When the (110) surface of GeSiO4 (space group C2221) (5.1 Å film) is calculated with HSE06, the theoretical min. direct gap is 6.008 eV.
When the (11-20) surface plane of ordered Ga0.5Al0.5N (space group P3m1) (film 9.5 angstroms in thickness) is calculated with LDA, the theoretical min. direct gap is 2.191 eV.
We ran GLLB-SC on PbSnSSe (space group R3m) and found that its theoretical min. direct gap is 0.444 eV.
We ran PBE+D3(BJ) on wurtzite AlN and found that its theoretical min. direct gap is 4.152 eV. As measured, it has a band gap of 6.28 eV (wurtzite, 300 K).
We ran HSE06@PBE on ordered NaCl0.6Br0.4 (space group C2/m) and found that its theoretical min. direct gap is 5.772 eV.
We ran PBE on the (001) surface plane of ordered Hf0.5Zr0.5O2 (space group P21) (film 10.6 angstroms in thickness) and found that its theoretical min. direct gap is 2.965 eV.
When chalcopyrite LiGaSe2 is calculated with HSE06@PBE, the theoretical min. direct gap is 3.066 eV. Experiment gives it a band gap of 3.4 eV (powder, optical band gap).
When the (010) surface plane of sinoite (Si2N2O) (film 8.3 angstroms in thickness) is calculated with PBE0@PBE, the theoretical min. direct gap is 5.327 eV.
We ran PBE+D3(BJ) on wurtzite MgTe (space group P63mc) and found that its theoretical min. direct gap is 2.521 eV. As measured, it has a band gap of 3.49 eV (β, wurtzite, direct).
When ordered In0.5Ga0.5S0.5Se0.5 (space group R3m) is calculated with revPBE, the theoretical min. direct gap is 0.674 eV.
When the (10-10) surface plane of LiCl (space group P63mc) (film 10.2 angstroms in thickness) is calculated with LDA, the theoretical min. direct gap is 5.499 eV. Measurements on bulk LiCl (NaCl structure, Fm-3m) find a band gap of 9.4 eV.
When a film with its surfaces parallel to the (110) planes of InSb (around 12 angstroms thick, outermost antimony swapped out for arsenic) is calculated with HSE06@PBE, the theoretical min. direct gap is 0.873 eV.
When the (010) surface of GaAl2As2P (space group Cm) (6.0 Å film) is calculated with PBE, the theoretical min. direct gap is 0.698 eV.
When 6H-ZnS (space group P63mc) is calculated with HSE06@PBE, the theoretical min. direct gap is 3.444 eV. Experimentally, ZnS (P63mc) has a band gap of 3.84 eV (6H).
When the (010) surface plane of ordered Ba0.5Sr0.5FI (space group P21/m) (film 9.1 angstroms in thickness) is calculated with PBE, the theoretical min. direct gap is 4.271 eV.
When the (10-10) surface of wurtzite GaP (space group P63mc) (10.0 Å film) is calculated with PBEsol+SOC, the theoretical min. direct gap is 1.452 eV. Experimentally, GaP (P63mc) has a band gap of 2.19 eV (nanostructure, film, 10 K, photoluminescence excitation).
We ran rev-vdW-DF2 on 3R-WS2 and found that its theoretical min. direct gap is 1.886 eV. As measured, it has a smallest direct gap of 2.06 eV (3R, 77 K, A exciton transition energy, exciton binding not added).
When the (110) surface of thortveitite (Sc2Si2O7) (space group C2/m) (15.2 Å film) is calculated with HSE06, the theoretical min. direct gap is 6.201 eV.
We ran HSE06@PBE on the (100) surface of HfO2 (space group Pca21) (13.2 Å film) and found that its theoretical min. direct gap is 5.949 eV. In the lab, bulk HfO2 (monoclinic, P21/c) shows a smallest direct gap of 5.61 eV (powder, 300 K, diffuse reflectance).
We ran PBE0@PBE on a 2D sheet of PbSnO2 (space group P4/nmm) (1-layer-thick film) and found that its theoretical min. direct gap is 4.215 eV.
When a 2D sheet of GeAsSe (space group Pnna) (3L) is calculated with HSE06@PBE, the theoretical min. direct gap is 2.391 eV.
We ran r2SCAN on GeSb2Se2Te2 (space group R3m) and found that its theoretical min. direct gap is 0.531 eV.
We ran PBEsol+D3 on the (111) surface plane of cuprite Cu2O (film 5.0 angstroms in thickness) and found that its theoretical min. direct gap is 0.879 eV. Experiment gives bulk Cu2O (cuprite, Pn-3m) a band gap of 2.1 eV.
When a sheet of AgInI4 (space group P2/m) (2 layers) is calculated with PBEsol, the theoretical min. direct gap is 0.683 eV.